DFT results

Heusler Mn$_2$VAl (space group Fm$\bar{3}$m)
functional: PBEsol
volume: 11.8 Å³ per atom

Mn7SiO12 (space group I41/acd)
functional: PBEsol
volume: 10.2 Å³ per atom
measured: volume 10.38 Å³/atom (diffraction)

bixbyite Lu$_2$O$_3$
functional: r2SCAN
bulk modulus: 155 GPa
measured: bulk modulus 144 GPa (powder, equation of state)

Rh$_2$VSn (space group I4/mmm)
functional: r2SCAN+D4
lattice constant a: 4.103 Å
lattice constant c: 7.167 Å
measured: a = 4.062, c = 7.291 Å (tetragonally distorted Heusler)

alpha-ZrSi (space group Pnma)
functional: revPBE+D3
formation energy: -1.10 eV per atom
measured: formation enthalpy -37 kcal/mol (FeB type, 298 K)

EuIr$_2$Si$_2$ (space group I4/mmm)
functional: LAK
formation energy: -1.00 eV per atom

hexagonal Mn$_5$Si$_3$ (space group P6$_3$/mcm)
functional: PET-OMATPES (a learned potential that was trained on r2SCAN), at its own relaxed structure and not DFT's
volume: 12.7 Å³ per atom
measured: volume 12.44 Å³/atom (diffraction)

LiCuVO$_4$ (space group Imma)
functional: HSEsol
formation energy: -1.98 eV per atom

Heusler Fe$_2$VSn
functional: LDA
spin moment of Fe: 0.95 μB
spin moment of V: 0.00 μB

tetragonal TiBe$_{12}$
functional: RPBE
lattice constant a: 7.382 Å
lattice constant c: 4.192 Å
measured: a = 7.36, c = 4.195 Å (ThMn12 type)

rock-salt EuSe
functional: AM05
remark: the same as without the splitting, since it is a metal in AM05
highest phonon at Γ with LO-TO splitting: 147 cm⁻¹
measured: zone-centre LO phonon 189 cm⁻¹ (cubic, 2 K, IR measurement)

Ti$_2$SnC MAX phase
functional: MS2
isotropic shear modulus: 100 GPa
isotropic Young's modulus: 245 GPa
isotropic Poisson's ratio: 0.225
elastic constant C11: 281 GPa
elastic constant C12: 86.4 GPa
elastic constant C13: 80.7 GPa
measured: shear modulus 83.9 GPa, Young's modulus 207.4 GPa, Poisson's ratio 0.24

KSbSe$_2$ (space group P$\bar{1}$)
functional: HSE06, corrected for spin-orbit coupling
formation energy: -0.76 eV per atom

ScAu$_2$ (space group I4/mmm)
functional: rVV10
volume: 19.1 Å³ per atom

Tl3AsSe3 (space group R3m)
functional: BLYP, Reuss's bound, as under hydrostatic pressure
remark: it relaxed far from the starting structure
bulk modulus: 2 GPa

NaCl-type LaS
functional: AM05
volume: 24.5 Å³ per atom
measured: volume 24.24 Å³/atom (diffraction)

Heusler Ni$_2$MnSn (space group Fm$\bar{3}$m)
functional: AM05
lattice constant a: 5.956 Å
measured: a = 6.048 Å (L2_1 (Heusler))

β-RuP$_4$ (space group P$\bar{1}$), structure from r2SCAN relaxation
functional: an optimally tuned hybrid with spin-orbit coupling
theoretical band gap: 1.64 eV
measured: band gap 0.64 eV (h, triclinic, powder, 400 to 550 K, thermal gap, twice the resistivity activation energy, resistivity vs temperature)

UB$_4$ (space group P4/mbm)
functional: SCAN
spin moment of U: 1.47 μB

Nd$_3$Ni$_{13}$B$_2$ (space group P6/mmm)
functional: HSEsol
formation energy: -0.37 eV per atom

BeTe (space group F$\bar{4}$3m), structure from r2SCAN relaxation
functional: G0W0@r2SCAN, plus r2SCAN's shift by spin-orbit coupling
theoretical band gap: 2.97 eV
measured: band gap 2.8 eV (indirect)

KAg$_2$SbS$_3$ (space group P$\bar{1}$)
functional: optB88-vdW
formation energy: -0.51 eV per atom

L12 UAl$_3$
functional: RPBE
spin moment of U: 2.12 μB

beta-SiC, structure from r2SCAN relaxation
functional: r2SCAN with independent particles and G0W0's gap, at long wavelengths
refractive index: 2.44
birefringence: 0.000
measured: refractive index 2.65 (cubic, at 589 nm); SiC (moissanite, P63mc): size of the birefringence 0.043 (synthetic)